Simulation summary

When Zn2SSe [P3m1] is calculated with Stillinger-Weber (force field), the stiffness matrix element C44 is 27.59 GPa. When CuHgSTe [P3m1] is calculated with MACE-MPA-0 (machine-learned potential), the stiffness matrix element C44 is 13.39 GPa, the ν_H is 0.378, the v_L (polycrystal) is 3.104 km s⁻¹, the transverse wave speed c_T in a polycrystalline solid is 1.374 km s⁻¹ and the Debye temperature Θ_D from the average sound velocity is 154.7 K. We ran PET-OMAD-S (machine-learned potential) on RbKBrI [P4/mmm] and found that its stiffness matrix element C44 is 3.35 GPa, its ν_H is 0.283, its v_L (polycrystal) is 2.472 km s⁻¹, its transverse wave speed c_T in a polycrystalline solid is 1.361 km s⁻¹ and its Debye temperature Θ_D from the average sound velocity is 129.9 K. When Fe [Fm-3m] is calculated with DFT-PBEsol (remark: doubtful), the stiffness matrix element C44 is 274.1 GPa, the ν_H is 0.247, the v_L (polycrystal) is 7.865 km s⁻¹, the transverse wave speed c_T in a polycrystalline solid is 4.561 km s⁻¹ and the Debye temperature Θ_D from the average sound velocity is 702.6 K. As measured, Fe (Im-3m) has a Poisson's ratio of 0.29 (Armco iron), a longitudinal speed of sound of 5.85 km/s (polycrystal, 293 K) and a transverse speed of sound of 3240 m/s (298 K, Armco iron). As measured, Fe (cubic) has a Debye temperature of 472.44 K (0 K, from elastic constants). We ran RPBE on CsCl-type cobalt aluminide and found that its stiffness matrix element C44 is 138.6 GPa, its ν_H is 0.240, its v_L (polycrystal) is 7.136 km s⁻¹, its transverse wave speed c_T in a polycrystalline solid is 4.173 km s⁻¹ and its Debye temperature Θ_D from the average sound velocity is 604.1 K. Experimentally, it has a Debye temperature of 630 K (calorimetric, adiabatic low-temperature calorimetry). When Ta2Ga3 [P4/m] is calculated with PET-OMat-S (machine-learned potential), the stiffness matrix element C44 is 67.84 GPa. When Co9NbVTi [P4mm] is calculated with MACE-MPA-0 (machine-learned potential), the stiffness matrix element C44 is 138.7 GPa. We ran DFT-PBEsol on rock salt chromium nitride [Fm-3m] (remark: not the ground state) and found that its stiffness matrix element C44 is 62.91 GPa, its maximum spin magnetic moment on a single atom is 1.931 μ_B, its transverse wave speed c_T in a polycrystalline solid is 3.800 km s⁻¹ and its Debye temperature Θ_D from the average sound velocity is 621.8 K. Measurements on it find an ordered moment of 2.4 μB (for Cr, in the orthorhombic phase below the Néel point, by neutron diffraction). We ran DFT (LDA) on rock salt lanthanum monotelluride [Fm-3m] and found that its stiffness matrix element C44 is 7.49 GPa, its ν_H is 0.339, its v_L (polycrystal) is 3.815 km s⁻¹, its transverse wave speed c_T in a polycrystalline solid is 1.883 km s⁻¹ and its Debye temperature Θ_D from the average sound velocity is 197.7 K. In experiments on it, the Debye temperature is 175 K (NaCl type, calorimetric, from specific heat at helium temperatures). We ran SevenNet-0 (machine-learned potential) on AlLuGa2O6 [R3] and found that its stiffness matrix element C44 is 68.45 GPa, its ν_H is 0.313, its v_L (polycrystal) is 6.318 km s⁻¹, its transverse wave speed c_T in a polycrystalline solid is 3.295 km s⁻¹ and its Debye temperature Θ_D from the average sound velocity is 501.5 K. When W [Im-3m] is calculated with DFT (LDA), the stiffness matrix element C44 is 152.0 GPa, the ν_H is 0.296, the v_L (polycrystal) is 5.320 km s⁻¹, the transverse wave speed c_T in a polycrystalline solid is 2.862 km s⁻¹ and the Debye temperature Θ_D from the average sound velocity is 381.7 K. In experiments on it, the C44 is 161 GPa (single crystal, 293 K), the Poisson's ratio is 0.28 (wire), the longitudinal speed of sound is 5.18 km/s (ultrasonic), the transverse speed of sound is 2.86 km/s (298 K) and the Debye temperature is 310 K (3-layer polytype, calorimetric, Debye curve fitted where Cm = half of 3R). We ran PET-MAD-S 1.6 (machine-learned potential) on MoHfC [P31m] and found that its stiffness matrix element C44 is 110.9 GPa. When SrAl2Ga2 [P-3m1] is calculated with PET-MAD-S 1.6 (machine-learned potential), the stiffness matrix element C44 is 29.29 GPa, the ν_H is 0.315, the v_L (polycrystal) is 4.243 km s⁻¹, the transverse wave speed c_T in a polycrystalline solid is 2.204 km s⁻¹ and the Debye temperature Θ_D from the average sound velocity is 254.8 K. When Mg3PSb [P3m1] is calculated with PET-MAD-S 1.6+D3(BJ) (machine-learned potential), the stiffness matrix element C44 is 24.18 GPa, the ν_H is 0.370, the v_L (polycrystal) is 4.667 km s⁻¹, the transverse wave speed c_T in a polycrystalline solid is 2.118 km s⁻¹ and the Debye temperature Θ_D from the average sound velocity is 253.2 K. We ran DFT (r2SCAN) on cubic cesium germanium bromide [Pm-3m] and found that its stiffness matrix element C44 is 11.78 GPa, its ν_H is 0.257, its v_L (polycrystal) is 3.245 km s⁻¹, its transverse wave speed c_T in a polycrystalline solid is 1.857 km s⁻¹ and its Debye temperature Θ_D from the average sound velocity is 189.8 K. We ran DFT-PBE on B1 zirconium carbide and found that its stiffness matrix element C44 is 152.4 GPa, its ν_H is 0.207, its v_L (polycrystal) is 8.186 km s⁻¹, its transverse wave speed c_T in a polycrystalline solid is 4.976 km s⁻¹ and its Debye temperature Θ_D from the average sound velocity is 695.0 K. Measurements on it find a C44 of 159.3 GPa (rock salt, single crystal), a Poisson's ratio of 0.196, a longitudinal speed of sound of 8.24 km/s (298 K) and a Debye temperature of 700 K (from elastic constants, per gram-atom basis, average or preferred value).